Computed values

Formula & Space group & Case & Functional & Remark & V/N [Å³/atom] & experiment \\
\hline
Fe1 Ir7 & No. 225 & - & hybrid DFT (HSE06) & - & 13.9 & - \\
Pb2 S1 Te1 & No. 10 & - & DFT (PBEsol) & - & 29.7 & - \\
B2 C1 Ni2 Sc1 & No. 139 & - & DFT (r2SCAN) & - & 10.0 & - \\
Ag1 Cd1 Cu1 Se2 Si1 Te2 & No. 40 & - & PET-OMat-S+D3(BJ) (machine-learned potential) & - & 26.2 & - \\
Ca2 Co2 O5 & No. 123 & - & DFT (PBEsol) & not the ground state; doubtful & 10.8 & Ca2 Co2 O5 (Pbcm): volume 12.01 Å³/atom (300 K, diffraction) \\
Ni5CuGa4 & P4/mmm & -1.6% biaxial strain in the (001) plane & SOGGA & - & 11.5 & - \\
Co1 Fe3 Mn2 & No. 65 & - & MEAM (force field) & - & 11.8 & - \\
Cd1 Se4 Te2 Zn5 & No. 157 & +0.8% biaxial strain in the (0001) plane & Stillinger-Weber (force field) & - & 25.8 & - \\
Au1 Ga1 S2 & No. 122 & - & hybrid DFT (HSE06) & doubtful: two programs disagree under PBEsol & 21.2 & - \\
palmierite-type Ba3P2O8 & - & - & DFT (r2SCAN) & - & 14.7 & volume 14.54 Å³/atom (diffraction) \\
Ni2 Pd3 Pt1 Si3 & No. 38 & +1.5% biaxial strain in the (001) plane & PET-OMat-S (machine-learned potential) & - & 13.6 & - \\
Ba1 Hf1 O8 V2 & No. 164 & - & optPBE-vdW & - & 16.9 & - \\